Calculated properties

MgS (magnesium monosulfide) [P3m1]
functional: PBEsol
volume: 23 Å³/atom
experiment: MgS (Fm-3m): volume 17.61 Å³/atom (diffraction)